Simulation summary

formula; space group; system; experiment; functional; remark; result
Mg4ZnCdO6 (magnesium zinc cadmium oxide); #6; biaxial ε∥ = -0.5%, (001) plane; -; DFT-PBEsol; -; "energy relative to the unstrained cell 0.523 meV/atom; mean in-plane stress, positive in tension -1.702 GPa"
TiSn3S4Se4; #8; under uniaxial strain of +3% in the [100] direction; -; PET-OMAD-S (machine-learned potential); -; volume 24.1 Å³ per atom
Li2SeO4; #63; -; -; MACE-MPA-0 (machine-learned potential); without LO-TO splitting; highest zone-center phonon frequency 820 cm⁻¹
TiN (titanium nitride); -; -; volume 9.49 Å³/atom (diffraction); GFN1-xTB (tight binding); -; volume 9.2 Å³ per atom
L12 La3In; -; -; -; r2SCAN+SOC; -; "density of states within about 0.2 eV of the Fermi level 1.378 states/eV per atom; mean Fermi velocity 2.914 10⁵ m/s"
TaNb4CrN6 (tantalum niobium chromium nitride); #156; under uniaxial strain of -0.8% in the [11-20] direction; -; DFT-PBEsol; -; "density of states within about 0.4 eV of the Fermi level 0.301 states/eV per atom; energy relative to the unstrained cell 1.172 meV/atom; uniaxial stress, positive in tension -4.445 GPa"
Sr3SnTi2O9 (strontium tin titanium oxide); #123; -; -; PBE+U; -; calculated band gap 2.25 eV
ZrS2 (zirconium sulfide); -; isolated sheet, uniaxial Δa/a0 = +0.75%, with a the shortest lattice vector; -; DFT-PBE; -; "mean distance to the nearest neighbour 2.572 Å; height between the outermost atoms 2.889 Å; shortest distance from Zr to its first shell of neighbours 2.572 Å; longest distance from Zr to its first shell of neighbours 2.578 Å; transverse strain in the plane -0.146 %"